Computed values

PBE0@PBE run on Li3Cl2I (space group I4/mmm, #139), (1 1 0) surface plane, 11.0 Å slab finished: calculated band gap = 6.48 eV
r²SCAN+SOC run on PbZnPdRu (space group P4mm, #99) finished: calculated band gap = 0.00 eV
DFT-LDA run on BaZrTe6 (space group Amm2), sheet, 2 layers finished: calculated band gap = 0.00 eV
HSE06+D3(BJ) run on BiSbSe3 (space group R3m, #160), sheet, 2-layer-thick film finished: calculated band gap = 0.68 eV
WC run on MoTiC2 (space group R-3m, #166), (11-20) surface plane, 7.6 Å slab finished: calculated band gap = 0.00 eV
DFT-LDA run on AgCu2Sn (space group P-6m2) finished: calculated band gap = 0.00 eV
DFT (PBEsol) run on MoW3Si8 (space group Immm, #71), (0 1 0) surface plane, 3.9 Å slab finished: calculated band gap = 0.00 eV
HSE06 hybrid DFT run on CdZn2SeTe2 (space group P3m1), (11-20) surface, 8.5 Å film finished: calculated band gap = 2.52 eV
HSE06@PBE run on BeSnS2 (space group Cm, #8) finished: calculated band gap = 1.93 eV
HSE06@PBE run on ZB gallium arsenide, (1 1 0) surface plane, 22.0 Å slab finished: calculated band gap = 1.47 eV; vs experimental value: bulk GaAs (zincblende, F-43m): band gap = 1.42 eV (300 K, spectroscopic ellipsometry)
HSE06 hybrid DFT run on pyrite-type titanium dioxide (space group Pa-3, #205) finished: calculated band gap = 2.84 eV; vs experimental value: TiO2 (anatase, I41/amd): band gap = 3.2 eV
HSE06@PBE run on MgCd4ZnSe5S (space group Pm) finished: calculated band gap = 1.87 eV